Experiment gives LaSi2 (I41/amd) a formation enthalpy of -44.4 kcal/mol (298 K). lanthanum disilicide (LaSi2) [#212] was studied in DFT (r2SCAN), where its ΔHf equals -0.50 eV atom⁻¹.
Within DFT (r2SCAN), BiIrS [P213] is found to have a ΔHf of -0.34 eV atom⁻¹.
Mn3Co3Ga2 [#47] was studied in DFT (r2SCAN), where its ΔHf equals -0.21 eV atom⁻¹.
Within r2SCAN+rVV10, LiSrAs [#194] is found to have a ΔHf of -1.22 eV atom⁻¹.
Experiment gives ScAl2 (Fd-3m) a formation enthalpy of -141.6 kJ/mol, or -0.4892 eV/atom (reaction calorimetry). ScAl2 [P6/mmm] was studied in DFT (r2SCAN), where its ΔHf equals -0.50 eV atom⁻¹.
Mg2CdS3 [P-3m1] was studied in DFT (r2SCAN), where its ΔHf equals -1.35 eV atom⁻¹.
CrZr31O15N33 [#1] was studied in DFT (r2SCAN), where its ΔHf equals -2.30 eV atom⁻¹.
In experiments on SrWO4 (I41/a), the formation enthalpy is -1639 kJ/mol, or -2.832 eV/atom (298 K, Barin's thermochemical tables). SrWO4 [P21/c] was studied in r2SCAN+rVV10, where its ΔHf equals -2.85 eV atom⁻¹.